Pt₅RhY₂ [No. 55]
functional: BLYP
density of states N(E) averaged over approximately EF ± 0.4 eV: 0.788 states/eV per atom

SrO [No. 136]
functional: r²SCAN
remark: doubtful: two programs disagree under PBEsol
volume: 22.7 Å3/atom
measured: SrO (Fm-3m): volume 17.18 Å³/atom (diffraction)

NaSO₂ [No. 13]
functional: PBEsol
lattice parameter a: 6.430 Å
lattice parameter b: 6.475 Å
cell length c: 6.620 Å
D_calc: 2.396 g/cc
avg. NN distance rNN: 1.726 Å
β (conventional cell): 118.9 °
measured: a = 6.404, b = 6.559, c = 6.586 Å (X-ray diffraction, on the paper's own axes), density 2.37 g/cm³

Mg4ZrZn5 [P4/mmm], (110) surface, 9.1 Å film
functional: WC
work function Φ: 3.86 eV

Pd4AuIn [C2/m], (010) surface, 7.8 Å film
functional: MVS
remark: doubtful
density of states N(E) averaged over approximately EF ± 0.2 eV: 0.528 states/eV per atom

Mo3Rh5 [Amm2]
functional: HSE06
density of states N(E) averaged over approximately EF ± 0.4 eV: 0.547 states/eV per atom

CaZnGe [P-6m2], (11-20) surface, 6.3 Å film
functional: PBEsol
work function Φ: 4.11 eV

ordered CdS₀.₄Se₀.₆ [No. 160]
functional: HSE06
calculated lowest direct bandgap: 1.524 eV

AgTeSe₄ [No. 13]
functional: PET-OMat-S (machine-learned potential)
volume: 28.5 Å3/atom

PdTi₅Sb₂ [No. 140]
functional: r²SCAN
formation energy per atom: -0.54 eV/atom

Ir₂Ca₃Si₄ [No. 12], calcium-site sodium (Na_Ca) (8-fold site), 1 in 9
functional: LDA
remark: doubtful: it includes the strain energy of another functional's geometry
substitution energy: 1.55 eV

HgSe [Pnma]
functional: rev-vdW-DF2
remark: doubtful: the gap is so narrow that the bands may be inverted
conduction-band effective mass: 0.10 m_e
measured: HgSe (zinc blende, F-43m): electron mass 0.03 m_e

AgLaMg [No. 157], silver-site cadmium (Cd_Ag) (next to 3 La and 6 Mg), 1 in 9
functional: PBEsol
substitution energy: 0.07 eV

CuKS [No. 62], copper-site lead (Pb_Cu), 1 in 8
functional: PBEsol
remark: doubtful
total magnetic moment per cell: 0.333 μB
maximum local spin moment: 0.053 μB

MoW₅V₆ [No. 71]
functional: BEEF-vdW
calculated energy band gap: 0.00 eV

Pd₇YSi₂ [No. 139], neutral oxygen in an interstitial position (Oᵢ), 30-atom cell
functional: r2SCAN+D3(BJ)-ATM
density of states N(E) averaged over approximately EF ± 0.4 eV: 0.272 states/eV per atom

MoNbTa₆ [No. 65], neutral carbon in an interstitial position (Cᵢ), 32-atom cell
functional: HSE06
density of states N(E) averaged over approximately EF ± 0.4 eV: 0.870 states/eV per atom

MoWCr₂N₄ [No. 156]
functional: OFR2
density of states N(E) averaged over approximately EF ± 0.4 eV: 0.609 states/eV per atom

Zn₃Au₂Cu₁₆Pt₃ [No. 1], close pair
functional: r2SCAN-L
remark: doubtful: it includes the strain energy of another functional's geometry
energy change ΔE on forming the pair from isolated defects: -0.017 eV

ScIrCoSn [F-43m], (110) surface, 8.9 Å film
functional: r²SCAN
specific surface energy: 1.59 J/m^2

Al₂Fe₃B₂(110) slab [No. 65], 11.4 Å film
functional: HISS
remark: doubtful
work function Φ: 4.33 eV

MgCd3ZnTe5 [R3m], (11-20) surface, 4.5 Å film
functional: HSE06
calculated lowest direct bandgap: 2.955 eV

SnCu₂GeO₆ [No. 25]
functional: r2SCAN+D3(BJ)
volume: 11.9 Å3/atom

TaNbCo5Ni [P4/mmm], neutral Co vacancy (next to 8 Co and 4 Nb), 32-atom cell
functional: PBEsol
density of states N(E) averaged over approximately EF ± 0.4 eV: 0.962 states/eV per atom
spin polarisation near the Fermi level: -21.09 %
total magnetic moment per cell: 5.678 μB
maximum local spin moment: 0.444 μB

IrTi₂ [No. 139], neutral antisite iridium on the titanium sublattice (Ir_Ti), 27-atom cell, Ir-rich
functional: LDA
remark: doubtful: it includes the strain energy of another functional's geometry
E_f: -0.40 eV

LaYSbO4I [I4/mmm]
functional: SevenNet-l3i5 (machine-learned potential)
Hill-averaged shear modulus GH: 21.70 GPa
Hill-averaged Young's modulus: 57.50 GPa
highest Γ-point phonon frequency of the simulation cell: 537.3 cm^-1
ΔH_mix relative to LaY₂O₄I (P4/mmm) and LaSb₂O₄I (P4/mmm): -33.87 meV atom⁻¹
νH: 0.325

Ti₂HfC₃ [No. 139], neutral missing hafnium atom (v_Hf), 30-atom cell, from the pure elements
functional: PBEsol
E_f: 9.27 eV

PbAgCs₂BrCl₅ [No. 79]
functional: rev-vdW-DF2
density of states N(E) averaged over approximately EF ± 0.4 eV: 0.160 states/eV per atom

CaO
functional: HISS
calculated widest band gap in the vicinity of the Fermi level: 6.193 eV
calculated energy gap between occupied and unoccupied states: 6.193 eV
measured: band gap 7.09 eV (rock-salt)

AgPd₂Ti₂(100) slab [No. 127], 7.4 Å film
functional: HISS
calculated energy band gap: 0.00 eV

Ge5C [P-3m1], As substituting for Ge (site 4 of 5), 1 in 40
functional: PBEsol
calculated energy gap between occupied and unoccupied states: 0.000 eV

Al₃GaAs₃Sb(112̄0) slab [No. 156], 6.1 Å film
functional: HSE06
calculated energy band gap: 1.28 eV